Computed values

NdPt2Zn3 (P6/mmm)
functional: PET-OMat-S (machine-learned potential)
shear modulus (VRH average): 44.70 GPa
polycrystalline Young's modulus (Hill): 118.0 GPa
elastic tensor component C11: 161.2 GPa
elastic tensor component C12: 72.90 GPa
elastic tensor component C13: 78.31 GPa
elastic tensor component C33: 214.1 GPa

half-Heusler MgCuSb (F-43m), +3% (001) biaxial strain
functional: PET-OMat-S (machine-learned potential)
average volume per atom: 20.8 Å^3/atom
observed: unstrained MgCuSb (F-43m): volume 19.55 Å³/atom (diffraction)

ScIn3S6 (R-3)
functional: PET-MAD-S 1.6 (machine-learned potential)
ΔH_f: -1.12 eV atom⁻¹

BaCaAg2As2 (P-3m1), ε_[11-20] = -0.75%, uniaxial
functional: BEEF-vdW
strain energy E_s: 0.350 meV atom⁻¹
tension-positive uniaxial stress: -0.573 GPa

Ag2SiSe3 (Cmc2_1)
functional: EV93
theoretical band-gap energy: 1.00 eV

orthorhombic KAlO2, +1.6% (001) biaxial strain
functional: DFT (LDA)
strain energy E_s: 2.256 meV atom⁻¹
average of the two in-plane principal stresses (tension taken as positive): 1.666 GPa

InRhCo2C (P4/mmm)
functional: DFT-PBEsol
electronic DOS in a window of about ±0.2 eV centered on the Fermi energy: 0.510 states/eV per atom

Mg2TaN3 (C2/c), ε_[010] = -1.5%, uniaxial
functional: DFT (r2SCAN)
average electron effective mass: 0.61 m₀